Simulation summary

Crystal, Symmetry, Case, lab value, Functional, Static dielectric constant
Li₂Ga₂S₃Se, C2, -, -, r²SCAN, 8
strontium dialuminate, C2/c, under uniaxial strain of +1% in the [010] direction, -, r²SCAN, 7
MgSe, P42/mnm, +1.6% biaxial strain in the (100) plane, -, r²SCAN, 7
NaAuF₂, R-3m, -, -, GGA-PBEsol, 6
Ca₂CdTe₃, P-3m1, in the Ca₂MgTe₃ lattice, -, GGA-PBEsol, 18
scheelite-type CaMoO4, I41/a, +3% biaxial strain in the (110) plane, "unstrained CaMoO4 (scheelite, tetragonal, I41/a): static permittivity = 10.79 (ceramic, microwave dielectric measurement)", GGA-PBEsol, 13
Ag₂Cu₂TiS₄, I-42m, -, -, GGA-PBEsol, 10
Sr₂TaNbF₁₄, Pm, -0.75% equibiaxial strain in (001), -, GGA-PBEsol, 10